First-principles data

With PET-OMat-S (machine-learned potential), we obtain for Li2AlInTe4 (I-4) a V/N of 32.4 Å3/atom.

Calculations on Sc3In2N5 (I4/mmm) (-0.75% biaxial strain in the (110) plane) with MACE-MPA-0 (machine-learned potential) yield a V/N of 12.0 Å3/atom.

Calculations on CrSi2 (P6422) (-2.25% biaxial strain in the (0001) plane) with PBEsol yield a V/N of 11.2 Å3/atom. In the lab, unstrained CrSi2 (P6422) shows a volume of 12.02 Å³/atom (diffraction).

Calculations on ordered Al0.5Ga0.5P (P-4m2, No. 115) with PBEsol yield a V/N of 20.3 Å3/atom.

Calculations on zinc blende BP (F-43m, No. 216) with PBE+SOC yield a V/N of 11.7 Å3/atom. When it is measured, the volume is 11.77 Å³/atom (diffraction).

Calculations on Zn7SSe6 (Imm2, No. 44) with PBE+D3(BJ) yield a V/N of 22.7 Å3/atom.

With PBE, we obtain for Li4Br3Cl (Pm-3m) a V/N of 20.0 Å3/atom.

With PET-OMat-S (machine-learned potential), we obtain for EuPd2Sn2 (P4/nmm, No. 129) (biaxially strained by -1.5% in the (100) plane) a V/N of 23.1 Å3/atom.

With GFN1-xTB (tight binding), we obtain for Sn5SiGe6 (P3m1) a V/N of 27.5 Å3/atom.

With PBEsol, we obtain for K2MoCl6 (Fm-3m, No. 225) a V/N of 25.6 Å3/atom. As measured, K2MoCl6 (Fm-3m) has a volume of 26.55 Å³/atom (diffraction).

With r²SCAN+D3(BJ), we obtain for PbSnP2 (R3m, No. 160) (biaxially strained by +3% in the (0001) plane) a V/N of 32.2 Å3/atom.

Calculations on ordered TiS1.25Se0.75 (P3m1, No. 156) (ordered P3m1 structure with 30% unlike-atom pairs) with PBE+D3(BJ) yield a V/N of 19.4 Å3/atom.

Calculations on β-GaN (+2.25% [111] uniaxial strain) with GFN1-xTB (tight binding) yield a V/N of 13.1 Å3/atom. In experiments on unstrained GaN (P63mc), the volume is 11.52 Å³/atom (diffraction).

Calculations on TiMoS2Se2 (P3m1, No. 156) (+1.5% [11-20] uniaxial strain) with GFN1-xTB (tight binding) (remark: doubtful: it relaxed to a cell whose proportions differ from the given one's by over 8%) yield a V/N of 18.8 Å3/atom.

Calculations on Rb2K2Cr2O5 (P21/c, No. 14) with PBE+U yield a V/N of 18.8 Å3/atom.

Calculations on InGaSb2 (P3m1) (-3% biaxial strain in the (0001) plane) with LDA yield a V/N of 29.4 Å3/atom.

Calculations on AuCuSn8 (C222) (+1.6% uniaxial strain along [010]) with PBE yield a V/N of 25.6 Å3/atom.

Calculations on wurtzite InAs (P63mc, No. 186) with GFN1-xTB (tight binding) yield a V/N of 28.1 Å3/atom. When InAs (F-43m) is measured, the volume is 27.79 Å³/atom (diffraction).

With PET-OMAD-S (machine-learned potential), we obtain for Sc2YN3 (C2/m) a V/N of 12.2 Å3/atom.

With PBEsol, we obtain for Ta3WC4 (R-3m) a V/N of 10.8 Å3/atom.

With PET-OMat-S (machine-learned potential), we obtain for SnGe2Te3 (P-3m1, No. 164) (biaxially strained by -2% in the (0001) plane) a V/N of 28.3 Å3/atom.

With PET-OMAD-S (machine-learned potential), we obtain for AgCuAs2S2 (Pmc21, No. 26) (+0.8% [100] uniaxial strain) a V/N of 20.8 Å3/atom.

With PBE+U, we obtain for CoTiVO4 (Imma, No. 74) a V/N of 11.2 Å3/atom.

With LDA, we obtain for ordered Mg0.75Zn0.25O (Pm-3m, No. 221) a V/N of 9.2 Å3/atom.

With r²SCAN, we obtain for LuBa2Cu3O6 (P4/mmm, No. 123) (biaxially strained by -1.6% in the (001) plane) a V/N of 14.3 Å3/atom. Measurements on unstrained LuBa2Cu3O6 (P4/mmm) find a volume of 14.55 Å³/atom (diffraction).

With LAK, we obtain for Au4SrP2 (R-3m, No. 166) a V/N of 21.5 Å3/atom.

With MACE-MPA-0 (machine-learned potential), we obtain for SrRuO3 (I4/mcm) (-1.6% biaxial strain in the (001) plane) a V/N of 12.4 Å3/atom. Experimentally, unstrained SrRuO3 (Pnma) has a volume of 12.08 Å³/atom (diffraction).

With r²SCAN+rVV10, we obtain for PdSe2 (Pa-3) (+1.5% biaxial strain in the (010) plane) a V/N of 20.2 Å3/atom. When unstrained PdSe2 (Pbca) is measured, the volume is 21.20 Å³/atom (diffraction).

With SCAN, we obtain for zinc blende Sn0.5Ge0.5 (biaxially strained by +3% in the (001) plane) a V/N of 29.7 Å3/atom.

Calculations on Pd2Ni2SiGe3 (Pm, No. 6) (biaxially strained by +3.6% in the (001) plane) with MACE-MPA-0 (machine-learned potential) yield a V/N of 15.1 Å3/atom.

Calculations on Ba2BiTaO6 (P4/mmm) (at 7.5 GPa) with PBEsol yield a V/N of 14.9 Å3/atom.

Calculations on SnGeSi2O8 (P3m1) with rigid-ion Morse (force field) yield a V/N of 20.6 Å3/atom.